FeC6N6H4 (P21/c): theory against experiment

Volume
- lab: 13.69 Å³/atom (diffraction)
- calculated, r2SCAN+rVV10: 13 Å³/atom